First-principles data

We ran Boltzmann equation in r2SCAN+rVV10 on KNaGa2Sb8 in Pmn21 (temperature: 300) and found that its BTE-calculated mean phonon thermal conductivity κph at 300 K using the r²SCAN functional is 0.79 W m-1 K-1, its r2SCAN BTE phonon thermal conductivity κph in the direction of poorest heat conduction at 300 K is 0.37 W m-1 K-1, its ratio of maximum to minimum directional lattice thermal conductivity at 300 K from the Boltzmann transport equation with the r2SCAN functional is 4.33, its r2SCAN Boltzmann-equation mean phonon linewidth relative to frequency at 300 K is 3.26 % and its relative coherence contribution to the lattice thermal conductivity at 300 K (BTE, r2SCAN) is 13.62 %.

In the lab, As2S3 (amorphous) shows a thermal conductivity of 0.16 W/(m K) (283 K). When orpiment (arsenious sulfide) (temperature: 300) is calculated with Boltzmann equation in r2SCAN+rVV10, the BTE-calculated mean phonon thermal conductivity κph at 300 K using the r²SCAN functional is 3.22 W m-1 K-1, the r2SCAN BTE phonon thermal conductivity κph in the direction of poorest heat conduction at 300 K is 0.95 W m-1 K-1, the κL,max/κL,min (r2SCAN+vdW, 300 K) is 6.4, the mean relative phonon linewidth at 300 K (dispersion-corrected r2SCAN) is 1.2 % and the relative coherence contribution to the lattice thermal conductivity at 300 K (BTE, r2SCAN) is 4.00 %.

When ZnSb2 in P41212 (temperature: 300) is calculated with Boltzmann equation in r2SCAN, the BTE-calculated mean phonon thermal conductivity κph at 300 K using the r²SCAN functional is 6.44 W m-1 K-1, the r2SCAN BTE phonon thermal conductivity κph in the direction of poorest heat conduction at 300 K is 5.20 W m-1 K-1, the ratio of maximum to minimum directional lattice thermal conductivity at 300 K from the Boltzmann transport equation with the r2SCAN functional is 1.36, the r2SCAN Boltzmann-equation mean phonon linewidth relative to frequency at 300 K is 0.78 % and the relative coherence contribution to the lattice thermal conductivity at 300 K (BTE, r2SCAN) is 1.51 %.

When rhombohedral YOF in R-3m (temperature: 300, grain: 20) is calculated with Boltzmann equation in r2SCAN, the BTE-calculated mean phonon thermal conductivity κph at 300 K using the r²SCAN functional is 7.60 W m-1 K-1, the r2SCAN BTE phonon thermal conductivity κph in the direction of poorest heat conduction at 300 K is 5.86 W m-1 K-1, the ratio of maximum to minimum directional lattice thermal conductivity at 300 K from the Boltzmann transport equation with the r2SCAN functional is 1.45, the r2SCAN Boltzmann-equation mean phonon linewidth relative to frequency at 300 K is 2.60 %, the relative coherence contribution to the lattice thermal conductivity at 300 K (BTE, r2SCAN) is 5.00 % and the mean phonon thermal conductivity κph at 300 K and 20 nm grain size calculated with the r2SCAN functional is 3.9 W m-1 K-1.

We ran Boltzmann equation in r2SCAN on hafnium germanate in #65 (temperature: 300) and found that its BTE-calculated mean phonon thermal conductivity κph at 300 K using the r²SCAN functional is 20.96 W m-1 K-1, its lattice thermal conductivity along the least conductive direction at 300 K (r2SCAN) is 16.8 W m-1 K-1, its ratio of maximum to minimum directional lattice thermal conductivity at 300 K from the Boltzmann transport equation with the r2SCAN functional is 1.50, its r2SCAN Boltzmann-equation mean phonon linewidth relative to frequency at 300 K is 1.87 % and its relative coherence contribution to the lattice thermal conductivity at 300 K (BTE, r2SCAN) is 1.58 %.

When K2Mg4SiAs2 in #139 (temperature: 300) is calculated with Boltzmann equation in r2SCAN, the BTE-calculated mean phonon thermal conductivity κph at 300 K using the r²SCAN functional is 4.55 W m-1 K-1, the lattice thermal conductivity along the least conductive direction at 300 K (r2SCAN) is 1.53 W m-1 K-1, the κL,max/κL,min (r2SCAN, 300 K) is 4, the mean fractional phonon linewidth ⟨Γ/ω⟩ at T = 300 K from r²SCAN is 1.3 % and the relative coherence contribution to the lattice thermal conductivity at 300 K (BTE, r2SCAN) is 3.64 %.

We ran Boltzmann equation in r2SCAN+rVV10 on CuCdMnPtO6 in #51 (temperature: 300) (remark: without scattering by spins) and found that its BTE-calculated mean phonon thermal conductivity κph at 300 K using the r²SCAN functional is 18.55 W m-1 K-1, its vdW-corrected r2SCAN phonon thermal conductivity κph in the direction of poorest heat conduction at 300 K is 11.88 W m-1 K-1 and its κL,max/κL,min (r2SCAN+vdW, 300 K) is 2.4.

We ran Boltzmann equation in r2SCAN on Ca3Al2C2O2 in #166 (temperature: 300, grain: 20) and found that its BTE-calculated mean phonon thermal conductivity κph at 300 K using the r²SCAN functional is 15.00 W m-1 K-1, its r2SCAN BTE phonon thermal conductivity κph in the direction of poorest heat conduction at 300 K is 10.74 W m-1 K-1, its ratio of maximum to minimum directional lattice thermal conductivity at 300 K from the Boltzmann transport equation with the r2SCAN functional is 1.60, its r2SCAN Boltzmann-equation mean phonon linewidth relative to frequency at 300 K is 1.13 %, its relative coherence contribution to the lattice thermal conductivity at 300 K (BTE, r2SCAN) is 2.14 % and its mean phonon thermal conductivity κph at 300 K and 20 nm grain size calculated with the r2SCAN functional is 6.6 W m-1 K-1.

Experimentally, SnS (Pnma) has a thermal conductivity of 1.23 W/(m K) (polycrystal, 295 K, less the electrons' part, laser flash). We ran Boltzmann equation in r2SCAN+rVV10 on alpha-SnS in Pnma (temperature: 300) and found that its BTE-calculated mean phonon thermal conductivity κph at 300 K using the r²SCAN functional is 2.46 W m-1 K-1, its r2SCAN BTE phonon thermal conductivity κph in the direction of poorest heat conduction at 300 K is 1.43 W m-1 K-1, its ratio of maximum to minimum directional lattice thermal conductivity at 300 K from the Boltzmann transport equation with the r2SCAN functional is 2.92, its r2SCAN Boltzmann-equation mean phonon linewidth relative to frequency at 300 K is 2.20 % and its relative coherence contribution to the lattice thermal conductivity at 300 K (BTE, r2SCAN) is 4.54 %.

We ran Boltzmann equation in r2SCAN on MnAlAsSe in #25 (temperature: 300) (remark: without scattering by spins) and found that its BTE-calculated mean phonon thermal conductivity κph at 300 K using the r²SCAN functional is 8.36 W m-1 K-1, its lattice thermal conductivity along the least conductive direction at 300 K (r2SCAN) is 4.87 W m-1 K-1 and its κL,max/κL,min (r2SCAN, 300 K) is 2.4.

We ran Boltzmann equation in r2SCAN on Rb2CdZn4As4 in #63 (temperature: 300) and found that its BTE-calculated mean phonon thermal conductivity κph at 300 K using the r²SCAN functional is 1.30 W m-1 K-1, its r2SCAN BTE phonon thermal conductivity κph in the direction of poorest heat conduction at 300 K is 1.05 W m-1 K-1, its ratio of maximum to minimum directional lattice thermal conductivity at 300 K from the Boltzmann transport equation with the r2SCAN functional is 1.40, its mean fractional phonon linewidth ⟨Γ/ω⟩ at T = 300 K from r²SCAN is 4.5 % and its wave-like tunneling fraction of the lattice thermal conductivity at 300 K calculated with r2SCAN is 18 %.

When CuV2O6 in P21/c (temperature: 300) is calculated with Boltzmann equation in r2SCAN (remark: without scattering by spins), the BTE-calculated mean phonon thermal conductivity κph at 300 K using the r²SCAN functional is 3.48 W m-1 K-1, the r2SCAN BTE phonon thermal conductivity κph in the direction of poorest heat conduction at 300 K is 2.77 W m-1 K-1 and the ratio of maximum to minimum directional lattice thermal conductivity at 300 K from the Boltzmann transport equation with the r2SCAN functional is 1.75.